Simulation summary

Al3Ni2Ce in P6/mmm, hexagonal by LAK => spin magnetic moment of Ce 0.82 μ_B
PdGa in P213 by vdW-DF-cx => formation energy from the elements -0.67 eV atom⁻¹ [experimental value: formation enthalpy = -143 kJ/mol (give or take 0.024, by high-temperature direct synthesis calorimetry)]